DFT results

crystal  space group  system  experimental value  theory  remark  result
CsTi3Bi5  P6/mmm  -  -  optB86b-vdW  -  mean atomic volume 30.1 A^3/atom
VMoO5  P4/n  -  -  revPBE+D3  D3 may have made this false; in its own antiferromagnetic order  magnetization M 0.00 μB/atom
ferroelectric LiNbO3  R3c  -  shear modulus = 68 GPa, Young's modulus = 170 GPa, Poisson's ratio = 0.261 (trigonal, single crystal, 298 K, Hill average of single-crystal constants, adiabatic, ultrasonic pulse), C11 = 203 GPa (single crystal, constant field), C12 = 55.6 GPa (single crystal, congruent composition), C13 = 75 GPa (single crystal, constant field)  BEEF-vdW  -  modulus of elasticity in shear (isotropic) 50.5 GPa; E (polycrystalline average) 130 GPa; aggregate Poisson's ratio 0.288; elastic stiffness constant C11 181 GPa; elastic stiffness constant C12 63.8 GPa; elastic stiffness constant C13 56.2 GPa
O6 Os2 Rb1  Fd3̄m, cubic  -  -  HSEsol  -  magnetization M 0.11 μB/atom
CeRu2Si2  I4/mmm  -  volume = 17.15 Å³/atom (diffraction)  RPBE  -  mean atomic volume 17.4 A^3/atom
cerium tritelluride  Cmcm, orthorhombic  -  b = 26.02 Å (single crystal, X-ray diffraction, on the paper's own axes)  LAK  -  unit cell dimension a 4.486 angstrom; b-axis lattice constant 27.585 angstrom; c 4.454 angstrom
Mg10Si3O14(OH)4  Pnn2  -  -  HSE06+D3  -  computed electronic band gap 7.41 eV
alpha-Sn  Fd-3m  -  volume = 34.19 Å³/atom (diffraction)  DFT-r2SCAN  -  mean atomic volume 35.4 A^3/atom
defect stannite HgIn₂Te₄  -  structure relaxed with r2SCAN+rVV10  band gap = 0.9 eV (defect stannite, single crystal, 300 K, direct, E perpendicular to c, electroreflectance)  DD-RSH-CAM with spin-orbit coupling  -  computed electronic band gap 1.07 eV
Fe2 Ga1 Mn1  Fm3̄m, cubic  -  -  RPBE  -  unit cell dimension a 5.736 angstrom
Ni2SiO4  Fd-3m  -  bulk modulus = 223 GPa (γ, spinel, powder, isothermal, assumed K' = 4.0, hydrostatic X-ray compression)  r²SCAN+D3  -  B0 236 GPa
cubic thorium dioxide  -  -  band gap = 5.4 eV (fluorite (cubic), single crystal, spectroscopic ellipsometry)  r²SCANh  -  computed lowest direct bandgap 5.91 eV
zirconium triselenide  P2₁/m, monoclinic  -  a = 5.415, b = 3.753 Å (monoclinic quasi-1D ZrSe3, 300 K, powder XRD, on the paper's own axes)  PBE0  -  unit cell dimension a 5.479 angstrom; b-axis lattice constant 3.761 angstrom; c 10.085 angstrom; unit cell parameter beta 97.25 deg
xenotime holmium phosphate  -  -  -  LAK  -  elastic stiffness constant C33 375 GPa; elastic stiffness constant C44 75.5 GPa; elastic stiffness constant C66 18.8 GPa
almandine garnet Fe₃Al₂Si₃O₁₂  -  -  volume = 9.57 Å³/atom (293 K, diffraction)  PBE+D3  D3 may have made this false  mean atomic volume 9.6 A^3/atom
As1 K1 Se2  Cc, monoclinic  -  -  RPBE  -  unit cell dimension a 8.162 angstrom; b-axis lattice constant 11.972 angstrom; c 13.151 angstrom; unit cell parameter beta 106.64 deg
Al1 Be1 H1 O5 Si1  P2₁/c, monoclinic  -  -  BLYP  -  ε_inf 2.81
N3 P1 Zn2  Cmc2₁, orthorhombic  -  -  r²SCAN+D4  -  mean atomic volume 10.3 A^3/atom
orthorhombic bismuth tantalate  -  using the r²SCAN-relaxed structure  BiTaO4 (P-1): band gap = 2.77 eV (powder, UV-visible diffuse reflectance)  G0W0@r²SCAN  -  computed electronic band gap 4.63 eV
cesium iodate  R3m, rhombohedral  using the r²SCAN-relaxed structure  band gap = 4.2 eV (powder)  HISS  -  computed lowest direct bandgap 4.86 eV
rubidium hexafluorozirconate  P3̄m1, trigonal  -  -  rev-vdW-DF2  -  ΔHf -3.53 eV atom⁻¹
layered cesium antimony iodide  -  -  -  DFT-r2SCAN  -  computed lowest direct bandgap 1.67 eV
trirutile nickel tantalate  -  -  -  PBE+U  in its own antiferromagnetic order  magnetization M 0.00 μB/atom
La5 Si3  I4/mcm, tetragonal  -  -  DFT-PBE  -  magnetization M 0.00 μB/atom